Calculated properties

1. ScV₂ (P6/mmm): SevenNet-l3i5 (machine-learned potential) volume per atom 16.7 Å³ per atom
2. Fe₄Co₅ (I4/mmm): PBEsol (remark: without LO-TO splitting) top zone-centre optical mode 317 cm⁻¹
3. FeAlO₄ (P2₁/c): PBEsol (remark: not the ground state) heat of formation -1.91 eV atom⁻¹
4. AgCu₈ (I4/mmm): r²SCAN heat of formation 0.04 eV atom⁻¹
5. Ta₂FeZn (P4/mmm): MACE-MPA-0 (machine-learned potential) volume per atom 15.2 Å³ per atom
6. Sr2Au2InGa5 (C2): r²SCAN Debye temperature Θ_D from the average sound velocity 234.5 K
7. C₄H₁₆B₅NO₁₁ (P1), -0.75% (001) biaxial strain: HSE06+D3 volume per atom 9.1 Å³ per atom; vs measured: unstrained C4H16B5NO11 (P1): volume 9.50 Å³/atom (120 K, diffraction)
8. TiNi₂Zn (P4/mmm): r²SCAN a-axis lattice constant 2.996 Å, unit cell dimension c 5.567 Å, calculated density 7.662 g/cm^3, mean nearest-neighbour (NN) spacing 2.535 Å
9. BaCrO₄ (Pnma): PBEsol optical transition energy (median) 6.311 eV
10. AgInS₂ (R-3m), at p = 16 GPa: SCAN volume per atom 17.2 Å³ per atom; vs measured: AgInS2 (R-3m) at ambient pressure: volume 19.76 Å³/atom (diffraction)
11. CoAg₆Al (P4/mmm), +1.5% (001) biaxial strain: r²SCAN net magnetization 0.00 Bohr magnetons per atom
12. IrCo (I41/amd): optB88-vdW net magnetization 0.34 Bohr magnetons per atom
13. LuIBr (P2₁/m): HSE06+D3(BJ) calculated E_gap 0.00 eV
14. Y₂TiPd₆ (P6/mmm): PBEsol lowest zone-center optical phonon frequency (negative if imaginary) -70.97 cm⁻¹
15. Au₃Ge (Pm-3m): rMS-RPBEl volume per atom 17.5 Å³ per atom
16. C18H12Br4 (P-1), -1.2% biaxial strain in the (001) plane: HSE06+D3 longest H bond length in the first coordination shell 1.087 Å